Task: estimate the TPSSh result for a bismuth-on-vanadium substitution in orthorhombic TaVO5 [Pnma] (1-in-4 replacement).
Answer: calculated largest gap near E_F 2.735 eV and calculated HOMO-LUMO gap 2.735 eV

Task: estimate the N12 result for an arsenic-on-sulfur substitution in orthorhombic AgBiSBr2 [Cmcm] (1-in-6 replacement).
Answer: calculated largest gap near E_F 0.442 eV and calculated HOMO-LUMO gap 0.000 eV

Q: What does PBE0 give for tetragonal Cs2Ca2PAs [P4mm]?
A: The calculated largest gap near E_F is 2.998 eV and the calculated HOMO-LUMO gap is 2.998 eV.

Task: estimate the LDA result for triclinic Ge8SSe2Te5 [P1] (remark: doubtful: the cells may differ in a second way, such as a distortion that only some of them made, so their differences needn't come from the stated change).
Answer: calculated largest gap near E_F 0.370 eV

Q: What does DD-RSH-CAM give for 21R-SiC [R3m]?
A: The calculated largest gap near E_F is 3.013 eV and the calculated HOMO-LUMO gap is 3.013 eV.
Experiment gives it a band gap of 2.86 eV (21R, 4.2 K, indirect, exciton gap (exciton binding energy not added)).

Q: What does DD-r2SCANH give for a neutral Sn interstitial in CdSnCl6 [R-3] (32-atom cell)?
A: The calculated largest gap near E_F is 2.735 eV and the calculated HOMO-LUMO gap is 2.735 eV.

Task: estimate the DD-RSH-CAM result for rhombohedral BaVS2O8 [R-3].
Answer: calculated largest gap near E_F 7.478 eV, calculated HOMO-LUMO gap 7.478 eV and maximum local spin moment 2.528 μB

Task: estimate the HSE06 result for the neutral silver vacancy in orthorhombic AgCuS (silver copper sulfide) [Cmcm] (24 atoms/cell).
Answer: calculated largest gap near E_F 0.992 eV and calculated HOMO-LUMO gap 0.000 eV
Measurements on undoped AgCuS (room-temperature orthorhombic (beta), Cmc21) find a band gap of 0.9 eV (optical diffuse reflectance).

Task: estimate the HSEsol result for tetragonal CuPS3 [P42/mnm].
Answer: calculated largest gap near E_F 2.260 eV and calculated HOMO-LUMO gap 2.260 eV
Experiment gives it a band gap of 2.2 eV (298 K, UV-vis diffuse reflectance).

Q: What does HSE06 give for tetragonal Ga7NAs6 [I-4m2]?
A: The calculated largest gap near E_F is 0.913 eV and the calculated HOMO-LUMO gap is 0.913 eV.

Task: estimate the HSE06 result for a tin-on-gallium substitution (next to 4 As) in tetragonal Ga3Al3P4As2 [P-4m2] (1-in-12 replacement).
Answer: calculated largest gap near E_F 1.817 eV and calculated HOMO-LUMO gap 0.000 eV

Q: What does WC give for a gallium-on-tin substitution in monoclinic HfSn2PtS8 [C2/m] (1-in-4 replacement)?
A: The calculated largest gap near E_F is 0.623 eV and the calculated HOMO-LUMO gap is 0.000 eV.

Q: What does HSE06 give for a nitrogen-on-oxygen substitution (site 4 of 5) in orthorhombic BaSrTa2O7 [Immm] (1-in-28 replacement)?
A: The calculated largest gap near E_F is 2.422 eV, the calculated HOMO-LUMO gap is 2.422 eV, the cell spin magnetic moment is 1 μB and the maximum local spin moment is 0.670 μB.

Task: estimate the HSE06 result for CdZnSeTe [I212121].
Answer: calculated largest gap near E_F 1.568 eV and calculated HOMO-LUMO gap 1.568 eV

Q: What does HSE06 give for H substituting for O (site 2 of 2) in a sheet of MoO2Cl2 (1 in 8)?
A: The calculated largest gap near E_F is 1.657 eV, the calculated HOMO-LUMO gap is 1.657 eV and the cell spin magnetic moment is 1 μB.

Q: What does HISS give for a titanium-on-niobium substitution in triclinic Cu3Nb2O8 [P-1] (1-in-4 replacement) (remark: not the ground state; doubtful)?
A: The calculated largest gap near E_F is 2.088 eV.
When Cu3Nb2O8 (P-1) is measured, the band gap is 2.5 eV (film, 145 nm, 295 K, UV-vis absorption edge).